Calculated properties

| Crystal | Symmetry | System | experimental value | Theory | Theoretical band-gap energy [eV] |
|---|---|---|---|---|---|
| rutile MgF2 | P42/mnm | -3.6% biaxial strain in the (001) plane, other dimensions held | unstrained MgF2 (P42/mnm): optical gap 11.8 eV (single crystal) | r2SCAN+D3(BJ) | 8.63 |
| rhombohedral PbBrI | #160 | - | - | HSE06@PBE | 3.09 |
| orthorhombic Zn$_3$Pt$_3$Si$_2$ | #47 | - | - | WC | 0.00 |
| cubic Ag$_5$Zn$_8$ | #217 | [111] axis strained uniaxially by -3% | unstrained Ag5Zn8 (I-43m): band gap 0 eV (metallic, no gap) | GGA-PBEsol | 0.00 |
| monoclinic CdSnO$_3$ | #12 | - | CdSnO3 (Pnma): band gap 3.0 eV (powder) | mBJ | 2.11 |
| cubic Ca$_3$In | #225 | +2% (001) biaxial strain, out-of-plane dimension fixed | - | r²SCAN | 0.00 |
| Mg4S2SeTe | R3m | - | - | GGA-PBEsol | 1.34 |
| 3R-MoSe2 | R3m | +2% biaxial strain in the (0001) plane, other dimensions held | MoSe2 (R3m): optical gap 1.54 eV (nanostructure, 1 layer, photoluminescence) | PBE+D3(BJ) | 0.74 |